We ran DFT-r2SCAN on Tl2Ta2Si3O12 (#198) and found that its density is 6.57 g/cm³, its energy above competing phases is -14 meV/atom and its cohesive energy is 6.36 eV/atom.
We ran DFT-HSE06 on ReTcSe2S2 (#2) and found that its calculated band gap is 0.7 eV.
When Tl4Ni3PdO14 (#166) (temperature: 900, bands: hse06, carriers: electrons, doping: 19) is calculated with r2SCAN's bands fitted to HSE06's (with spin-orbit coupling), the band gap of the bands used, in HSE06 with spin-orbit coupling is 2.00 eV.
We ran DFT-r2SCAN on VRuRh6Ir (#42) and found that its width of the hyperbolic range of photon energy is 0.00 eV, its chroma C* is 1, its lightness L* is 90, its redness a* is 1, its yellowness b* is 1 and its least plasma energy over polarisations is 4.19 eV.
When BeCdSn2P4 (#82) is calculated with DFT-HSE06, the net moment is 0.0 μB/atom.
We ran DFT-r2SCAN on the (102) surface of CdBe3Te4 (I-42m) and found that its ionization energy is 5.5 eV.
We ran the bands' velocities (r2SCAN, with PBEsol's spin-orbit correction) on In5Te6 (#12) and found that its plasma energy in r2SCAN, with any correction for spin-orbit coupling is 3.85 eV.
We ran r2SCAN+U on brannerite-type ZnV2O6 (remark: without LO-TO splitting) and found that its top optical phonon is 947 cm-1. As measured, it has a highest zone-centre phonon of 914 cm⁻¹ (powder, Raman).